Simulation summary

| compound | symmetry | system | lab value | functional | remark | result |
|---|---|---|---|---|---|---|
| Mg3 S2 Se1 | R3 | - | - | DFT-PBEsol | - | hole conductivity effective mass (directional harmonic mean) 0.678 m0 |
| Se1 Te1 Zn2 | P3m1 | -1% (10-10) biaxial strain | - | DFT-PBE | - | me* 0.08 m0 |
| In2SeS | - | sheet | - | CHGNet 0.3.0 (machine-learned potential) | without LO-TO splitting | highest-frequency Γ mode without LO–TO splitting 214 cm^-1 |
| O5 Ta2 | Cmmm | [001] axis strained uniaxially by +3% | unstrained O5 Ta2 (Pmmm): volume = 12.73 Å³/atom (diffraction) | DFT-PBE | - | mean atomic volume 14.4 Å³/atom |
| Mn1 W1 | R-3m | - | - | DFT-PBE | not the ground state | mean atomic volume 14.2 Å³/atom |
| S2 Se1 Te3 Zn6 | P31m | - | - | Stillinger-Weber (force field) | - | modulus of rigidity (Hill average) 35.25 GPa; VRH-averaged elastic modulus E 93.47 GPa; c11 158.9 GPa; c12 78.96 GPa; c13 55.27 GPa; c33 121.9 GPa |
| Au4Ag2Pd3Sb3 | P3m1 | on the lattice of Au4Cu2Pd3Sb3 | - | DFT-PBE | - | mean NN distance 2.631 angstrom; average distance from the Ag site to the atoms in its nearest-neighbour shell 2.700 angstrom |
| L12-ordered Fe3Pt | - | - | ordered moment = 2.7 μB (for Fe) | DFT (LDA) | - | D(E) averaged from about 0.2 eV below to about 0.2 eV above EF 1.388 states/eV per atom; spin polarisation in the vicinity of the Fermi level -10.32 %; maximum spin magnetic moment on a single atom 2.370 μ_B |
| Al1 Ga6 In1 P8 | Pm | [010] axis strained uniaxially by -1.6% | - | DFT-PBE | - | hole conductivity effective mass (directional harmonic mean) 0.234 m0; energy relative to the unstrained structure 2.251 meV atom⁻¹; uniaxial normal stress (compression negative) -2.020 GPa |
| Pt6 Si6 Zr1 | P6/mmm | - | - | DFT-r2SCAN | - | mean atomic volume 15.6 Å³/atom |
| cubic CsGeBr3 | Pm-3m | - | - | DFT-PBE | - | mean atomic volume 35.5 Å³/atom |
| Al1 F3 | Pm-3m | - | Al1 F3 (R-3c): volume = 10.90 Å³/atom (diffraction) | DFT (LDA) | - | mean atomic volume 11.2 Å³/atom |
| cubic KCrF3 | - | - | KCrF3 (I4/mcm): volume = 14.69 Å³/atom (diffraction) | DFT-PBEsol | - | mean atomic volume 14.0 Å³/atom |
| Ag2 Ta1 Ti1 | P4/mmm | - | - | EAM (force field) | doubtful: it relaxed to a cell whose proportions differ from the given one's by over 8% | lowest zone-centre optic mode frequency (negative when imaginary) 68.96 cm^-1 |
| half-Heusler LuNiSb | F-43m | +3.6% biaxial strain in the (111) plane | - | MACE-MPA-0 (machine-learned potential) | - | energy relative to the unstrained structure 29.56 meV atom⁻¹; ⟨σ∥⟩ (tension positive) 6.037 GPa |
| Al1 As2 Ga1 | Pm | - | - | DFT-PBEsol | - | lattice parameter a 9.577 angstrom; b lattice parameter 4.015 angstrom; c 9.578 angstrom; crystal density 4.452 g/cm^3; mean NN distance 2.458 angstrom; angle between the a and c axes of the conventional cell 92.87 degrees |
| sinoite (Si2N2O) | - | -2% (001) biaxial strain | - | GW (G₀W₀@PBE) | - | computed minimum vertical band gap 7.453 eV |
| tetragonal ZrO2 | - | [110] axis strained uniaxially by +1.2% | - | DFT-r2SCAN | doubtful | hole conductivity effective mass (directional harmonic mean) 1.462 m0 |
| Ba2 O6 Ti1 Zr1 | P4/mmm | +2.4% strain along the [100] axis, no transverse cell relaxation | - | rigid-ion Morse (force field) | - | energy relative to the unstrained structure 7.289 meV atom⁻¹; uniaxial normal stress (compression negative) 6.883 GPa |
| Na6AsPS4Se4 | P1 | +1% biaxial strain in the (001) plane | - | DFT-PBEsol | - | me* 0.50 m0 |
| cubic TaN | - | - | - | LAK | - | Poisson's ratio (Voigt–Reuss–Hill average) 0.357; longitudinal sound velocity vl (polycrystalline) 5.646 km s⁻¹; aggregate shear-wave velocity VS 2.660 km s⁻¹; Debye temperature (elastic) 401.6 K |
| Pb1 Si1 Sn2 | R3m | [0001] axis strained uniaxially by +2% | - | DFT-r2SCAN | - | mean transverse normal strain -0.367 % |
| Ga1 N3 Sc2 | Immm | - | - | DFT-PBEsol | - | computed minimum vertical band gap 1.672 eV |
| α-Si3N4 | P31c | sheared by +5.4% between the [0001] and [1-100] axes | unstrained Si3N4 (P31c): optical gap = 5.6 eV (powder, diffuse reflectance edge) | PBE0@PBE | - | computed energy band gap 6.65 eV |